DFT results

Q: What does PBE give for bct In (at 4 gigapascals)?
A: The DOS within ~0.2 eV of EF is 0.437 states/eV per atom, the mean carrier speed at the Fermi energy is 15.31 10⁵ m/s, the orientationally averaged unscreened plasma frequency is 10.91 eV, the in-plane Drude plasma frequency is 11.12 eV, the c-axis Drude plasma frequency is 10.47 eV and the ρ0λ averaged over transport directions is 6.827 10⁻¹⁶ Ω m².
Experiment gives In (I4/mmm) at ambient pressure a plasma energy of 10.9 eV (unrestricted Drude plus two-Lorentz fit).

Task: estimate the PBE result for MoWCO (space group P3m1) (on the lattice of TaWCO).
Answer: DOS within ~0.2 eV of EF 0.427 states/eV per atom and mean carrier speed at the Fermi energy 2.566 10⁵ m/s

Q: What does r2SCAN give for Nb2WC3 (space group P-3m1) (at 5 gigapascals)?
A: The DOS within ~0.2 eV of EF is 0.390 states/eV per atom.

Q: What does r2SCAN give for anti-NiAs-type NbN ((0001) in-plane biaxial strain of +0.5%)?
A: The DOS within ~0.2 eV of EF is 0.179 states/eV per atom, the mean carrier speed at the Fermi energy is 4.616 10⁵ m/s, the strain energy per atom is 1.174 meV/atom and the average in-plane stress (tensile positive) is 3.703 GPa.

Q: What does WC give for Ag (space group Fm-3m) (remark: doubtful)?
A: The DOS within ~0.2 eV of EF is 0.277 states/eV per atom.

Q: What does LAK give for InPtY (space group P-62m)?
A: The DOS within ~0.2 eV of EF is 0.637 states/eV per atom.

Q: What does PBEsol give for Sn2Au (space group I4/mmm)?
A: The DOS within ~0.2 eV of EF is 0.344 states/eV per atom and the mean carrier speed at the Fermi energy is 9.766 10⁵ m/s.

Q: What does PBEsol give for CoTiLa2O6 (space group Fm-3m) (at 4 gigapascals)?
A: The DOS within ~0.2 eV of EF is 0.223 states/eV per atom, the spin polarization ratio near the Fermi energy is 95.92 % and the highest spin magnetic moment among all atomic sites is 0.864 μ_B.
Experimentally, CoTiLa2O6 (P21/c) at ambient pressure has an ordered moment of 2.88 μB (for Co, 1.5 K, neutron powder diffraction).

Task: estimate the PBEsol result for CdTe (space group Fm-3m) (using the MnTe cell parameters).
Answer: DOS within ~0.2 eV of EF 0.397 states/eV per atom and mean carrier speed at the Fermi energy 6.669 10⁵ m/s

Q: What does PBEsol give for TiSi (space group Cmmm)?
A: The DOS within ~0.2 eV of EF is 0.570 states/eV per atom and the mean carrier speed at the Fermi energy is 4.661 10⁵ m/s.

Task: estimate the LAK result for Bi4AuPdSb4 (space group C222).
Answer: DOS within ~0.2 eV of EF 0.501 states/eV per atom

Task: estimate the PBEsol result for NiCo2Fe3 (space group P4/mmm) ((001) in-plane biaxial strain of -2.4%).
Answer: DOS within ~0.2 eV of EF 1.087 states/eV per atom, spin polarization ratio near the Fermi energy -74.84 %, highest spin magnetic moment among all atomic sites 2.702 μ_B and strain energy per atom 4.009 meV/atom

Q: What does PW91 give for Ga2Na (space group I4/mmm)?
A: The DOS within ~0.2 eV of EF is 0.315 states/eV per atom and the mean carrier speed at the Fermi energy is 9.567 10⁵ m/s.

Task: estimate the r2SCAN result for CrB-type AlHf (at 15 gigapascals).
Answer: DOS within ~0.2 eV of EF 0.461 states/eV per atom and mean carrier speed at the Fermi energy 5.478 10⁵ m/s

Task: estimate the r2SCAN result for SnCuO2 (space group P4mm) (remark: doubtful).
Answer: DOS within ~0.2 eV of EF 0.349 states/eV per atom and mean carrier speed at the Fermi energy 3.879 10⁵ m/s

Task: estimate the PBE result for B2 NiMn (space group Pm-3m).
Answer: DOS within ~0.2 eV of EF 0.741 states/eV per atom, mean carrier speed at the Fermi energy 3.391 10⁵ m/s, spin polarization ratio near the Fermi energy -60.53 % and highest spin magnetic moment among all atomic sites 3.461 μ_B